Calculated properties

DFT (r2SCAN) gives FeSc2S4 (Fd-3m) a largest atomic moment of 3.35 μB, a magnetisation of 0.00 T and a lead of parallel spins over the best other order of -3 meV per magnetic atom.
r²SCAN+U+rVV10 gives WSeF2 (P2/m) a net moment of 0.00 μB per atom.
DFT (r2SCAN) gives monoclinic CuZr2O5 (P21/c) a largest atomic moment of 0.63 μB, a magnetisation of 0.00 T and a lead of parallel spins over the best other order of -23 meV per magnetic atom.
r²SCAN+U gives pyrochlore-type tungstia a bulk modulus of 138 GPa. In the lab, WO3 (P21/c) shows a bulk modulus of 27 GPa.
DFT (r2SCAN) predicts that orthorhombic CaMo3N5 (Pma2) (NM calculation) has a density of 6.19 g/cm³, a cohesive energy of 5.53 eV/atom and a states at Fermi level of 0.398 per eV per atom.
the RPA on formation and cohesion (on r²SCAN's orbitals) predicts that rhombohedral AlSbO4 (aluminium antimonate) (R32) has a formation energy by the RPA of -2.00 eV per atom and a cohesive energy by the RPA of 4.63 eV per atom.
r²SCAN+rVV10 predicts that tetragonal Ba4Bi2O (I4mm) has a bulk modulus of 34 GPa.
DFT (r2SCAN) gives orthorhombic YTiN (Pmmn) a calculated band gap of 0.00 eV.
r²SCAN+rVV10 predicts that rutile magnesium difluoride (P42/mnm) has a bulk modulus of 108 GPa. As measured, MgF2 (P42/mnm) has a bulk modulus of 97.1 GPa (rutile, single crystal, 298 K, isothermal, K' fixed at 5.1, X-ray diffraction compression).
r²SCAN+U predicts that YCu3InTc3O12 (R-3) has an energy of formation of -1.75 eV per atom.
DFT (r2SCAN) predicts that Fe3C (P6322) has a magnetisation μ0M in r2SCAN of 2.00 T, a self-consistent anisotropy field in r2SCAN of 1.6 T, a self-consistent bound on the energy product in r2SCAN of 793 kJ/m³ and a self-consistent magnetic hardness κ in r2SCAN of 0.64.
r²SCAN+rVV10 gives Sn3Sb2Se3 (Pm-3m) a shear modulus of 23 GPa and a Young's modulus of 61 GPa.
DFT (r2SCAN) predicts that hexagonal Laves phase TaFe2 has a density of 12.00 g/cm³, an energy above competing phases of -9 meV/atom, a cohesive energy of 5.85 eV/atom and a states at Fermi level of 0.84 per eV per atom.
G0W0 from r²SCAN gives monoclinic Cu2Mg3O5 (C2/m) (start: r²SCAN) a band gap by G0W0 from r2SCAN of 3.16 eV, a least direct gap within one spin by G0W0 from r2SCAN of 3.58 eV, a splitting of the conduction edge between the spins by G0W0 from r2SCAN of 0.00 eV and a splitting of the valence edge between the spins by G0W0 from r2SCAN of 0.00 eV.
r²SCAN+rVV10 gives a monoclinic ScSbS3(001) slab (P21/m) an ionization potential of 5.78 eV.
r²SCAN+rVV10 gives triclinic Ca2Bi2(PO4)3Cl (P1) a bulk modulus of 55 GPa.
r²SCAN+rVV10 predicts that hexagonal Co3TiS5 (P-6m2) has a largest atomic moment of 2.07 μB, a magnetisation of 0.00 T, a size of the spin polarisation at Fermi level of 0.00 % and a lead of parallel spins over the best other order of -60 meV per magnetic atom.
DFT (r2SCAN) predicts that orthorhombic K3PdO2 (Pnma) has a volume of 22.1 Å³ per atom.
PBEsol+DMFT at 600 K with a fixed double counting predicts that cubic Ti2MnCu (Fm-3m) (double counting: fixed, bands: pbesol, kelvin: 600) has a magnetic ions' share of the states at the poorer edge of the gap by DMFT, taken as 0 if there is no gap or a wide band sets it of 0.00 %.
DD-r²SCANH predicts that calcium dicarbide-III (C2/m) has an excess of the least direct gap over the band gap by DD-r2SCANH of 0.67 eV.
hybrid DFT (HSE06) predicts that tetragonal Fe3GaN4 (I-42m) has a calculated least direct gap of 2.40 eV.
r²SCAN+rVV10 gives NbAsO3 (P21/m) a net moment of 0.00 μB per atom.
DFT (r2SCAN) predicts that hexagonal SrTe (strontium monotelluride) (P63/mmc) has a calculated band gap of 2.30 eV. In experiments on SrTe (Fm-3m), the smallest direct gap is 3.6 eV (optical spectroscopy).
HSEsol gives orthorhombic ordered Cs0.25K0.5Li0.25Ge (Pnma) a volume of 30.6 Å³ per atom.